Relaxed structures from a DFT study of interstitial Cl in TeO2 (P41212)

They can include metastable forms and reference structures, such as a clean host or a free molecule. Learned potentials proposed many of the starting structures, and made any amorphous part.

A periodic cell (ClO32Te16, charge +3), relaxed in r2SCAN with forces of up to 0.32 eV/Å left:
49
Lattice="-9.6885 0 0 0 -9.6885 0 -4.8443 -4.8443 7.7035" pbc="T T T"
Te -4.718 -4.69 0.034
Te -9.491 -4.684 0.059
Cl -7.432 -9.675 0.514
O -3.114 -5.998 0.544
O -7.888 -5.934 0.536
O -2.99 -1.084 0.46
O -8.678 -8.721 0.829
O -8.058 -1.432 0.804
O -4.176 -8.399 1.432
O -4.114 -3.518 1.367
O -9.038 -3.597 1.537
Te -2.497 -2.244 1.923
Te -2.584 -7.066 1.989
Te -7.247 -6.882 2.028
O -10.911 -10.333 2.392
Te -7.304 -2.596 2.365
O -11.069 -5.478 2.497
O -6.142 -5.354 2.514
O -6.144 -10.617 2.628
O -3.624 -11.405 3.344
O -8.629 -6.617 3.257
O -3.789 -6.556 3.417
O -8.53 -11.57 3.608
Te -9.878 -9.797 3.842
Te -4.778 -4.843 3.826
Te -4.978 -9.852 3.899
Te -9.879 -4.953 3.868
O -11.424 -8.499 4.332
O -6.57 -8.481 4.305
O -11.438 -3.595 4.303
O -6.581 -3.406 4.302
O -5.723 -5.78 5.243
O -10.439 -10.863 5.308
O -10.383 -6.07 5.294
O -5.528 -10.858 5.398
Te -11.942 -12.141 5.713
Te -7.25 -12.021 5.732
Te -7.272 -7.583 5.799
Te -11.932 -7.436 5.814
O -3.883 -4.276 5.854
O -8.402 -9.152 6.248
O -8.361 -4.07 6.214
O -13.213 -8.993 6.333
Te -5.249 -4.843 7.027
O -10.902 -12.817 7.125
O -6.084 -12.816 7.103
O -6 -7.932 7.135
O -10.735 -7.935 7.171
Te -9.375 -14.37 7.675

A periodic cell (ClO32Te16, charge +2, atomic moments summing to 0.9 μB), relaxed in r2SCAN with forces of up to 0.40 eV/Å left:
49
Lattice="-9.6885 0 0 0 -9.6885 0 -4.8443 -4.8443 7.7035" pbc="T T T"
Te -4.699 -4.653 0.017
Cl -7.159 -0.271 0.124
O -7.878 -5.993 0.475
O -3.048 -1.17 0.51
O -3.159 -5.947 0.558
O -8.168 -1.471 0.769
O -4.16 -8.413 1.336
O -9.202 -8.252 1.386
O -9.006 -3.693 1.523
O -4.17 -3.537 1.454
Te -7.451 -7.084 1.942
Te -2.57 -7.066 1.943
Te -2.53 -2.322 1.993
Te -7.328 -2.59 2.206
O -10.931 -10.415 2.443
O -6.144 -10.58 2.548
O -11.025 -5.506 2.452
O -6.166 -5.516 2.478
O -3.629 -11.418 3.411
O -3.754 -6.643 3.359
O -8.59 -6.547 3.35
O -8.505 -11.612 3.512
Te -9.807 -9.82 3.821
Te -5.02 -9.821 3.841
Te -9.862 -4.977 3.838
Te -4.942 -5.027 3.837
O -11.548 -3.582 4.202
O -11.357 -8.531 4.333
O -6.585 -8.496 4.323
O -6.559 -3.508 4.307
O -10.327 -10.919 5.27
O -5.548 -10.861 5.324
O -10.392 -6.047 5.286
O -5.535 -6.033 5.303
Te -11.971 -12.139 5.652
Te -7.22 -12.046 5.657
Te -11.954 -7.45 5.765
Te -7.09 -7.421 5.796
O -3.917 -13.409 6.122
O -8.227 -4.148 6.171
O -13.206 -9.051 6.283
O -8.396 -8.999 6.299
O -10.867 -13.016 6.947
O -5.925 -7.973 7.169
O -10.812 -7.897 7.191
O -6.212 -12.54 7.256
Te -9.295 -14.396 7.595
Te -5.008 -13.994 7.564
Te -14.357 -9.562 7.702

A periodic cell (ClO32Te16, charge +3), relaxed in r2SCAN with forces of up to 0.30 eV/Å left:
49
Lattice="-9.6885 0 0 0 -9.6885 0 -4.8443 -4.8443 7.7035" pbc="T T T"
Te -9.423 -9.609 0.046
Te -9.528 -4.655 0.034
Te -4.661 -9.461 0.074
O -7.929 -5.944 0.546
O -7.846 -1.317 0.488
O -3.042 -0.973 0.49
O -3.851 -3.821 0.784
O -8.82 -8.513 1.432
O -9.086 -3.541 1.497
O -4.202 -8.399 1.587
Cl -2.728 -4.793 1.62
Te -7.309 -7.046 1.945
Te -7.416 -2.351 2.016
Te -2.41 -1.943 1.977
O -6.255 -10.354 2.504
O -11.004 -10.092 2.482
Te -2.474 -7.489 2.523
O -6.065 -5.434 2.465
O -10.894 -5.901 2.783
O -3.784 -11.442 3.233
O -8.608 -11.414 3.414
O -8.424 -6.608 3.42
O -3.799 -6.758 3.653
Te -9.574 -9.704 3.807
Te -5.129 -9.827 3.9
Te -4.949 -5.029 3.902
Te -9.708 -5.042 4.022
O -6.522 -8.392 4.304
O -11.526 -8.287 4.256
O -11.315 -3.652 4.359
O -6.639 -3.568 4.36
O -10.428 -10.654 5.227
O -5.764 -10.909 5.365
O -5.609 -5.962 5.389
O -10.222 -6.05 5.513
Te -12.013 -12.371 5.797
O -8.627 -8.966 5.768
Te -7.137 -7.352 5.771
Te -12.026 -7.315 5.936
Te -6.984 -12.368 5.958
O -13.279 -8.893 6.298
O -13.119 -4.284 6.3
O -8.346 -4.064 6.3
O -8.001 -11.21 6.956
Te -9.663 -9.828 7.108
O -10.84 -8.16 7.119
O -10.769 -12.7 7.168
O -6.071 -8.024 7.164
O -5.794 -12.834 7.276

A periodic cell (ClO32Te16, charge +2, atomic moments summing to 0.9 μB), relaxed in r2SCAN with forces of up to 0.33 eV/Å left:
49
Lattice="-9.6885 0 0 0 -9.6885 0 -4.8443 -4.8443 7.7035" pbc="T T T"
Te -9.571 -9.58 0.006
O -7.906 -5.98 0.469
O -3.274 -6.001 0.478
O -7.936 -1.175 0.513
O -3.082 -1.18 0.674
Cl -4.847 -3.317 1.002
O -8.961 -8.426 1.348
O -4.255 -8.427 1.419
O -9.058 -3.574 1.363
Te -7.398 -7.112 1.892
Te -2.656 -7.131 1.867
Te -7.529 -2.269 1.981
Te -2.274 -2.043 2.142
O -3.798 -3.644 2.157
O -10.822 -10.108 2.328
O -11.012 -5.568 2.407
O -6.033 -10.559 2.473
O -6.124 -5.56 2.458
O -8.568 -6.63 3.303
O -8.623 -11.312 3.362
O -3.73 -6.653 3.375
O -3.377 -11.146 3.556
Te -9.759 -9.59 3.816
Te -9.876 -5.062 3.813
Te -5.002 -9.835 3.885
Te -5.037 -5.103 3.906
O -11.502 -8.443 4.153
O -6.639 -8.562 4.326
O -11.488 -3.696 4.301
O -6.593 -3.693 4.289
O -10.447 -10.785 5.178
O -5.503 -11.001 5.276
O -10.425 -6.154 5.254
O -5.661 -6.194 5.342
Te -12.063 -7.44 5.64
Te -12.126 -12.425 5.773
Te -7.092 -12.307 5.76
Te -7.185 -7.488 5.775
O -8.505 -9.318 6.031
O -13.436 -9.016 6.15
O -13.257 -4.31 6.243
O -8.318 -4.248 6.336
O -10.956 -8.348 6.866
O -10.802 -12.852 7.066
O -5.919 -12.814 7.145
Te -9.811 -10.128 7.091
O -6.154 -8.111 7.213
Te -9.508 -14.44 7.702
Te -14.435 -9.589 7.662

A periodic cell (ClO32Te16, charge +2, atomic moments summing to 0.9 μB), relaxed in r2SCAN with forces of up to 0.35 eV/Å left:
49
Lattice="-9.6885 0 0 0 -9.6885 0 -4.8443 -4.8443 7.7035" pbc="T T T"
Te -4.712 -9.552 0.018
Te -9.478 -9.549 0.01
O -8.077 -5.966 0.495
O -3.031 -5.925 0.516
O -3.091 -1.117 0.542
O -7.883 -1.111 0.659
Cl -9.624 -3.378 1.146
O -9.073 -8.374 1.43
O -4.127 -8.382 1.359
O -4.253 -3.5 1.396
Te -7.465 -7.079 1.891
Te -2.55 -7.101 1.912
Te -2.669 -2.238 1.994
Te -7.102 -2.006 2.134
O -8.641 -3.836 2.333
O -5.935 -10.143 2.369
O -6.147 -5.525 2.421
O -10.877 -10.474 2.469
O -10.956 -5.562 2.506
O -3.722 -6.602 3.318
O -3.732 -11.288 3.413
O -8.536 -6.602 3.419
O -8.259 -11.143 3.506
Te -4.997 -5.019 3.824
Te -9.83 -9.769 3.868
Te -4.876 -9.58 3.857
Te -9.867 -5.1 3.936
O -6.625 -8.425 4.189
O -11.495 -8.513 4.312
O -11.335 -3.652 4.322
O -6.598 -3.629 4.314
O -5.6 -10.75 5.22
O -10.322 -10.925 5.283
O -5.549 -6.101 5.263
O -10.504 -6.176 5.378
Te -7.168 -7.416 5.681
Te -7.272 -12.384 5.783
Te -11.879 -12.243 5.773
Te -12.034 -7.476 5.784
O -13.319 -9.336 6.029
O -8.515 -8.96 6.231
O -8.421 -4.279 6.229
O -13.16 -4.162 6.338
O -5.987 -8.263 6.892
O -5.981 -12.819 7.1
Te -4.955 -10.083 7.124
O -10.736 -12.758 7.17
O -11.002 -8.101 7.214
Te -9.565 -9.541 7.698

A periodic cell (ClO32Te16, charge +2, atomic moments summing to 0.8 μB), relaxed in r2SCAN with forces of up to 0.23 eV/Å left:
49
Lattice="-9.6885 0 0 0 -9.6885 0 -4.8443 -4.8443 7.7035" pbc="T T T"
Te -9.516 -9.521 0.015
Te -9.518 -4.67 0.002
Te -4.675 -9.488 0.067
O -7.918 -5.946 0.537
O -7.881 -1.235 0.473
O -3.042 -1.001 0.49
O -3.864 -3.861 0.862
O -8.921 -8.426 1.404
O -9.068 -3.542 1.448
O -4.188 -8.413 1.557
Cl -2.688 -4.779 1.707
Te -7.316 -7.054 1.94
Te -7.416 -2.314 1.944
Te -2.374 -1.946 1.975
O -6.038 -5.494 2.429
O -6.216 -10.366 2.507
O -11.003 -10.075 2.485
Te -2.481 -7.498 2.517
O -10.857 -5.892 2.782
O -3.731 -11.447 3.246
O -8.627 -11.415 3.322
O -8.396 -6.588 3.434
O -3.771 -6.81 3.655
Te -9.575 -9.71 3.83
Te -5.078 -9.8 3.89
Te -5.04 -4.968 3.926
Te -9.694 -5.021 4.025
O -6.532 -8.42 4.305
O -11.453 -8.302 4.271
O -6.538 -3.656 4.34
O -11.319 -3.673 4.38
O -10.38 -10.738 5.207
O -5.613 -10.89 5.352
O -5.614 -6.01 5.386
O -10.21 -6.053 5.497
Te -12.012 -12.343 5.789
O -8.602 -9.032 5.809
Te -7.142 -7.374 5.765
Te -7.119 -12.266 5.881
Te -11.993 -7.303 5.925
O -13.262 -8.899 6.282
O -13.2 -4.208 6.276
O -8.408 -4.094 6.294
O -10.817 -8.097 7.132
O -5.921 -12.817 7.202
O -10.818 -12.727 7.191
O -8.069 -11.194 7.24
Te -9.618 -9.886 7.184
O -6.077 -8.043 7.158

A periodic cell (ClO32Te16, atomic moments summing to 0.9 μB), relaxed in r2SCAN with forces of up to 0.25 eV/Å left:
49
Lattice="-9.6885 0 0 0 -9.6885 0 -4.8443 -4.8443 7.7035" pbc="T T T"
O -7.811 -5.943 0.435
O -3.079 -5.976 0.509
O -3.014 -1.147 0.457
O -9.105 -8.174 1.254
O -4.199 -3.55 1.307
O -4.133 -8.406 1.358
O -8.979 -3.694 1.464
O -8.778 -1.09 1.73
Te -7.418 -7.09 1.884
Te -2.544 -7.095 1.91
Te -2.603 -2.323 1.897
Te -7.474 -2.401 2.244
O -11.035 -5.47 2.46
O -6.154 -5.495 2.473
O -11.132 -10.441 2.6
O -6.303 -10.406 2.653
O -3.848 -11.522 3.237
O -8.577 -6.572 3.275
O -3.731 -6.63 3.31
O -8.549 -11.84 3.82
Te -9.756 -9.925 3.757
Te -4.934 -4.97 3.808
Te -9.82 -4.946 3.797
Te -4.974 -9.844 3.86
O -11.187 -8.456 4.158
O -6.453 -8.416 4.349
O -11.395 -3.565 4.321
O -6.503 -3.526 4.33
O -10.356 -6.029 5.242
O -5.496 -10.86 5.349
O -5.486 -5.96 5.306
O -10.329 -10.781 5.355
Te -11.851 -7.461 5.598
Te -11.925 -12.117 5.728
Te -7.232 -12.117 5.7
Te -7.054 -7.406 5.811
O -13.51 -13.461 6.094
O -13.207 -8.998 6.241
O -8.379 -4.101 6.164
O -8.262 -9.035 6.261
O -10.695 -8.023 6.964
O -10.854 -12.817 7.121
O -6.178 -12.71 7.206
O -5.886 -7.916 7.195
Te -4.874 -14.094 7.529
Te -9.445 -14.35 7.621
Te -9.51 -9.554 7.6
Cl -12.255 -5.787 7.65
Te -14.318 -9.56 7.659

A periodic cell (ClO64Te32, charge +3), relaxed in r2SCAN with forces of up to 0.11 eV/Å left:
97
Lattice="0 9.6885 -7.7035 9.6885 0 -7.7035 -9.6885 0 -7.7035" pbc="T T T"
O -1.306 9.283 -20.626
O 1.021 7.982 -19.844
Te 4.618 9.527 -19.243
Te -0.035 9.586 -19.215
O -1.635 5.946 -18.74
O -0.702 8.494 -17.862
O 4.126 8.422 -17.799
O -0.542 3.556 -17.658
Te -2.26 7.047 -17.351
Te 2.509 7.141 -17.386
O -3.561 5.462 -16.868
O 1.24 5.481 -16.893
O 3.633 6.398 -16.041
O -1.137 6.567 -15.924
Te 0.17 4.945 -15.419
Te -4.707 4.979 -15.443
O 1.861 8.408 -14.962
O 1.766 3.639 -14.926
O -3.102 3.657 -14.887
O -7.939 8.498 -14.947
O -3.039 8.581 -14.918
O 6.674 8.77 -14.94
O 5.783 5.943 -14.568
O -4.129 6.135 -14.069
O 0.693 1.219 -14.007
O 0.76 6.064 -14.006
Cl 6.88 4.908 -13.792
Te 2.275 2.557 -13.454
Te 2.375 7.303 -13.533
Te -7.448 7.398 -13.496
Te -2.563 7.409 -13.511
Te 7.316 7.746 -13.515
Te -2.622 2.594 -13.397
O -6.146 4.214 -13.021
O -1.319 4.196 -12.969
O 3.554 4.123 -12.931
O -6.221 8.994 -12.932
O 3.517 8.986 -12.937
O -1.245 9.051 -12.924
O 5.988 7.929 -12.206
O 1.082 3.066 -12.074
O 1.165 7.82 -12.125
O -3.713 7.955 -12.123
O -3.73 3.204 -11.985
O 5.929 2.841 -11.778
Te -4.963 4.883 -11.701
Te 0.078 9.403 -11.636
Te 4.691 9.527 -11.565
Te 4.64 4.649 -11.497
Te -0.208 4.687 -11.548
O -6.675 6.139 -11.195
O -1.678 6.132 -11.182
O 3.135 6.002 -11.064
O -6.531 1.175 -11.022
O 3.084 1.184 -11.023
O -1.767 1.298 -11.046
O -5.572 3.897 -10.159
O -0.59 8.46 -10.155
O -0.897 3.648 -10.075
O 4.208 8.397 -10.141
O 4.063 3.62 -10.035
Te -2.255 7.197 -9.73
Te -7.188 2.187 -9.58
Te 2.506 2.267 -9.586
O -3.777 5.711 -9.62
Te 2.593 7.109 -9.62
Te -2.136 2.188 -9.464
Te 7.362 2.393 -9.486
O -8.367 0.638 -9.118
O 1.329 0.58 -9.102
O -3.439 0.736 -9.116
O 6.044 0.858 -9.136
O 1.3 5.494 -9.096
O -3.181 3.36 -8.524
Te -4.826 4.785 -8.366
O -5.92 1.77 -8.255
O -1.231 6.514 -8.32
O 8.528 1.664 -8.229
O 3.639 1.784 -8.154
O 3.725 6.586 -8.22
O -0.968 1.729 -8.113
Te 0.237 0.032 -7.656
Te -9.534 0.107 -7.707
Te -4.618 0.181 -7.677
Te 4.964 0.247 -7.692
Te 0.134 4.978 -7.709
O 1.662 3.626 -7.136
O 0.588 6.124 -6.287
O 0.799 1.087 -6.207
O -4.169 1.252 -6.217
O 5.422 1.337 -6.225
Te 2.344 2.574 -5.731
Te -2.412 2.107 -5.128
O -1.208 3.724 -4.955
O 1.247 3.026 -4.249
Te -0.027 4.613 -3.711
O -1.792 1.314 -3.386

A periodic cell (ClO64Te32, charge +2, atomic moments summing to 0.9 μB), relaxed in r2SCAN with forces of up to 0.12 eV/Å left:
97
Lattice="0 9.6885 -7.7035 9.6885 0 -7.7035 -9.6885 0 -7.7035" pbc="T T T"
O -1.244 9.022 -20.692
O 1.093 7.674 -19.566
Te -0.112 9.514 -19.281
Te 4.659 9.468 -19.225
O -1.763 6.063 -18.815
O -0.755 8.512 -17.826
O 4.205 8.415 -17.744
Te -2.3 7.134 -17.359
Te 2.542 7.133 -17.284
O 1.23 5.537 -16.878
O -3.572 5.514 -16.849
O -1.151 6.6 -15.962
O 3.66 6.531 -15.899
O -5.938 6.662 -15.945
Te -0.155 0.548 -15.585
Te -4.707 5.031 -15.417
Te 0.123 5.025 -15.435
Cl -7.204 9.366 -15.221
O 1.806 3.793 -14.956
O -3.122 3.783 -14.868
O -3.04 8.507 -14.924
O 1.76 8.538 -14.934
O 6.644 8.587 -14.945
O -8.168 8.143 -14.62
O 0.456 1.529 -14.108
O 5.54 6.138 -14.019
O -4.181 6.166 -13.997
O 0.653 6.157 -14.022
Te -2.562 2.618 -13.512
Te 2.241 2.652 -13.532
Te 2.28 7.434 -13.499
Te 7.15 7.45 -13.523
Te -2.537 7.381 -13.441
Te -7.374 7.043 -13.125
O -1.286 4.238 -12.951
O 3.584 4.152 -13.009
O -1.286 8.985 -12.985
O 3.575 9.038 -13.033
O -6.083 4.187 -12.948
O -6.206 8.715 -12.786
O -3.678 3.101 -12.059
O 6.01 3.085 -12.094
O 1.157 3.174 -12.091
O 1.156 7.991 -12.082
O 6.003 8.004 -12.118
O -3.653 7.913 -12.036
Te -4.892 4.692 -11.587
Te 4.687 4.705 -11.581
Te -0.101 4.791 -11.599
Te 4.708 9.55 -11.622
Te -0.139 9.571 -11.602
Te 9.498 4.73 -11.548
O 3.114 1.137 -11.065
O -1.521 1.289 -11.131
O 3.094 5.989 -11.071
O -1.695 6.067 -11.053
O -6.576 6.043 -11.04
O 4.17 3.564 -10.179
O 8.854 3.623 -10.164
O 4.17 8.463 -10.189
O -5.448 3.605 -10.145
O -0.574 3.688 -10.13
O -0.658 8.518 -10.13
Te -7.089 2.379 -9.76
Te 7.198 2.381 -9.815
Te 2.568 2.265 -9.654
Te -2.092 2.377 -9.692
Te 2.575 7.098 -9.642
Te -2.237 7.155 -9.603
O -8.764 1.152 -9.32
O 1.313 0.64 -9.153
O -3.353 0.699 -9.22
O 6.049 0.702 -9.218
O 1.346 5.525 -9.056
O -3.541 5.551 -9.138
O -6.042 1.584 -8.39
O -1.017 1.83 -8.253
O 3.69 1.754 -8.227
O 8.233 1.917 -8.228
O -1.093 6.616 -8.207
Te -4.433 0.146 -7.819
Te 0.172 0.151 -7.733
Te 4.983 0.176 -7.741
Te -4.665 5.002 -7.723
Te 0.17 4.962 -7.69
O -3.044 3.7 -7.224
O 1.749 3.675 -7.194
O -4.12 1.267 -6.366
O 0.708 1.25 -6.29
O 5.548 1.313 -6.341
O 0.639 5.968 -6.154
Te 2.274 2.55 -5.773
Te -2.505 2.604 -5.797
O -1.298 4.175 -5.273
O 1.149 3.111 -4.361
O -1.818 1.211 -3.397
O 3.04 1.209 -3.45

A periodic cell (ClO32Te16, charge +3), relaxed in r2SCAN with forces of up to 0.22 eV/Å left:
49
Lattice="-9.6885 0 0 0 -9.6885 0 -4.8443 -4.8443 7.7035" pbc="T T T"
Te -9.599 -9.516 0.033
Te -4.595 -9.583 0.064
Te -4.633 -4.771 0.054
Te -0.145 -4.85 0.063
O -7.961 -6.212 0.402
O -7.977 -1.218 0.434
O -3.063 -6.047 0.503
O -3.095 -1.191 0.49
O -8.905 -3.879 1.425
O -4.16 -3.58 1.435
O -9.004 -8.49 1.493
O -4.037 -8.467 1.48
Te -7.302 -7.27 1.843
Te -2.537 -7.168 1.934
Te -7.288 -2.152 1.905
Te -2.599 -2.293 1.966
O -10.851 -5.301 2.191
O -10.946 -10.396 2.412
O -6.118 -10.286 2.391
O -6.099 -5.617 2.374
O -8.524 -6.511 3.181
O -8.526 -11.443 3.275
O -3.739 -11.436 3.344
O -3.616 -6.567 3.331
Te -9.418 -4.818 3.321
Te -9.837 -9.885 3.846
Te -5.032 -5.054 3.838
Te -4.996 -9.865 3.89
O -11.562 -8.769 4.413
O -6.63 -8.59 4.406
O -6.669 -3.808 4.358
O -11.426 -3.637 4.744
O -10.446 -5.929 4.802
O -5.556 -11.043 5.23
O -10.29 -11.062 5.279
O -5.445 -6.208 5.273
Cl -11.723 -5.088 5.412
Te -7.165 -12.323 5.758
Te -7.113 -7.469 5.822
Te -12.191 -7.807 5.882
Te -12.018 -11.865 6.141
O -13.405 -9.218 6.338
O -8.387 -9.001 6.344
O -8.467 -4.191 6.279
O -13.312 -13.593 6.385
O -6.073 -12.828 7.239
O -10.908 -8.096 7.197
O -5.971 -8.009 7.294
O -10.883 -12.619 7.433

A periodic cell (ClO32Te16, charge +3), relaxed in HSE06 with forces of up to 0.33 eV/Å left:
49
Lattice="-9.6885 0 0 0 -9.6885 0 -4.8443 -4.8443 7.7035" pbc="T T T"
Te -9.522 -4.645 0.042
Te -9.41 -9.61 0.058
Te -4.625 -9.445 0.095
O -7.849 -1.299 0.508
O -3.037 -0.978 0.526
O -7.949 -5.946 0.554
O -3.864 -3.832 0.76
O -8.804 -8.52 1.428
O -9.06 -3.533 1.486
O -4.192 -8.388 1.584
Cl -2.78 -4.777 1.575
Te -7.314 -7.033 1.946
Te -7.421 -2.333 2.019
Te -2.403 -1.937 2.002
O -6.243 -10.379 2.528
O -10.983 -10.107 2.494
Te -2.472 -7.443 2.544
O -6.075 -5.443 2.471
O -10.901 -5.894 2.795
O -3.759 -11.44 3.255
O -8.617 -11.393 3.389
O -8.424 -6.605 3.413
O -3.801 -6.715 3.656
Te -9.558 -9.718 3.792
Te -5.132 -9.845 3.919
Te -4.96 -5.035 3.892
Te -9.725 -5.075 4.038
O -6.504 -8.398 4.314
O -11.566 -8.267 4.251
O -11.303 -3.665 4.377
O -6.652 -3.548 4.368
O -10.438 -10.617 5.213
O -5.758 -10.924 5.364
O -5.626 -5.959 5.37
O -10.252 -6.083 5.506
Te -12.007 -12.412 5.808
O -8.623 -8.948 5.759
Te -7.119 -7.362 5.771
Te -12.033 -7.327 5.927
Te -6.965 -12.38 5.968
O -13.294 -8.885 6.303
O -13.128 -4.288 6.303
O -8.314 -4.071 6.333
O -8 -11.199 6.889
Te -9.679 -9.82 7.051
O -10.859 -8.196 7.092
O -10.764 -12.717 7.166
O -6.07 -8.028 7.158
O -5.777 -12.842 7.275

A periodic cell (ClO32Te16, charge +2, net moment 1 μB), relaxed in HSE06 with forces of up to 0.17 eV/Å left:
49
Lattice="-9.6885 0 0 0 -9.6885 0 -4.8443 -4.8443 7.7035" pbc="T T T"
Te -4.686 -4.639 0.006
Cl -7.146 -0.33 0.139
O -7.878 -5.976 0.48
O -3.136 -1.153 0.494
O -3.156 -5.936 0.568
O -8.109 -1.501 0.748
O -4.17 -8.406 1.349
O -9.17 -8.256 1.352
O -4.184 -3.526 1.44
O -8.986 -3.696 1.52
Te -7.465 -7.068 1.933
Te -2.558 -7.035 1.945
Te -2.586 -2.296 1.98
Te -7.342 -2.611 2.231
O -10.951 -10.413 2.425
O -11.022 -5.514 2.464
O -6.164 -5.542 2.495
O -6.167 -10.595 2.57
O -8.598 -6.543 3.334
O -3.65 -11.403 3.397
O -3.737 -6.625 3.359
O -8.523 -11.617 3.495
Te -9.841 -9.836 3.805
Te -5.047 -9.833 3.842
Te -4.941 -5.055 3.84
Te -9.853 -4.991 3.844
O -11.52 -3.591 4.228
O -11.339 -8.522 4.325
O -6.578 -8.501 4.33
O -6.548 -3.501 4.334
O -10.337 -10.911 5.256
O -5.559 -10.854 5.337
O -10.386 -6.038 5.289
O -5.529 -6.045 5.297
Te -11.948 -12.158 5.656
Te -7.202 -12.037 5.655
Te -11.934 -7.471 5.765
Te -7.076 -7.441 5.8
O -3.895 -13.434 6.126
O -8.262 -4.13 6.175
O -13.207 -9.022 6.284
O -8.389 -8.984 6.303
O -10.845 -12.998 6.978
O -6.213 -12.562 7.242
O -5.932 -7.977 7.18
O -10.811 -7.92 7.183
Te -9.318 -14.333 7.596
Te -4.985 -13.99 7.55
Te -14.333 -9.544 7.702

A periodic cell (ClO32Te16, charge +3), relaxed in DD-RSH-CAM with forces of up to 0.17 eV/Å left:
49
Lattice="-9.6885 0 0 0 -9.6885 0 -4.8443 -4.8443 7.7035" pbc="T T T"
Te -9.5 -4.618 0.042
Te -9.388 -9.599 0.062
Te -4.591 -9.435 0.12
O -7.851 -1.252 0.549
O -7.966 -5.923 0.588
O -3.025 -0.946 0.588
O -3.851 -3.821 0.698
O -8.814 -8.5 1.407
O -9.035 -3.494 1.446
Cl -2.816 -4.75 1.535
O -4.2 -8.382 1.588
Te -7.341 -7.014 1.95
Te -7.432 -2.307 2.015
Te -2.396 -1.905 2.035
O -10.972 -10.111 2.529
O -6.125 -5.463 2.509
O -6.261 -10.4 2.576
Te -2.498 -7.405 2.556
O -10.948 -5.894 2.837
O -3.749 -11.406 3.259
O -8.64 -11.372 3.352
O -8.463 -6.615 3.386
O -3.835 -6.673 3.622
Te -9.551 -9.724 3.771
Te -5.152 -9.863 3.941
Te -4.999 -5.054 3.895
Te -9.744 -5.122 4.045
O -11.623 -8.234 4.232
O -6.496 -8.414 4.334
O -11.28 -3.705 4.423
O -6.683 -3.558 4.396
O -10.403 -10.574 5.206
O -5.76 -10.954 5.347
O -5.652 -5.981 5.349
O -10.267 -6.136 5.483
O -8.588 -8.958 5.747
Te -11.989 -12.459 5.833
Te -7.11 -7.391 5.774
Te -12.01 -7.349 5.91
Te -6.955 -12.391 5.977
O -13.274 -8.871 6.326
O -13.1 -4.292 6.334
O -8.273 -4.068 6.401
O -7.994 -11.209 6.836
Te -9.653 -9.831 6.999
O -10.834 -8.239 7.017
O -6.05 -8.046 7.13
O -5.736 -12.853 7.231
O -10.736 -12.743 7.152

A periodic cell (ClO32Te16, charge +2, net moment 1 μB), relaxed in DD-RSH-CAM with forces of up to 0.23 eV/Å left:
49
Lattice="-9.6885 0 0 0 -9.6885 0 -4.8443 -4.8443 7.7035" pbc="T T T"
Cl -7.135 -0.36 0.156
O -7.89 -5.947 0.511
O -3.169 -1.113 0.524
O -3.151 -5.903 0.589
O -8.086 -1.498 0.777
O -4.164 -8.363 1.322
O -9.151 -8.23 1.32
O -4.181 -3.497 1.404
O -8.984 -3.678 1.497
Te -7.493 -7.041 1.937
Te -2.574 -7.001 1.944
Te -2.624 -2.268 1.968
Te -7.375 -2.618 2.237
O -10.977 -10.431 2.449
O -6.193 -5.556 2.525
O -11.047 -5.515 2.489
O -6.207 -10.623 2.606
O -3.756 -6.598 3.325
O -8.631 -6.521 3.304
O -3.68 -11.397 3.365
O -8.55 -11.633 3.474
Te -9.862 -9.874 3.803
Te -5.077 -9.862 3.839
Te -4.967 -5.074 3.836
Te -9.88 -5.006 3.846
O -11.516 -3.605 4.255
O -11.315 -8.557 4.354
O -6.564 -8.529 4.358
O -6.543 -3.515 4.362
O -10.339 -10.944 5.234
O -5.56 -10.876 5.318
O -10.407 -6.058 5.26
O -5.541 -6.068 5.267
Te -11.92 -12.183 5.663
Te -7.175 -12.053 5.657
Te -11.908 -7.498 5.759
Te -7.046 -7.464 5.8
O -3.866 -13.423 6.143
O -8.251 -4.108 6.205
O -13.177 -9.011 6.318
O -8.356 -8.972 6.33
O -10.819 -13.022 6.963
O -5.898 -7.984 7.149
O -10.781 -7.935 7.148
O -6.189 -12.561 7.215
Te -4.956 -13.956 7.54
Te -9.31 -14.292 7.6
Te -14.308 -9.525 7.701
Te -9.505 -9.46 7.702
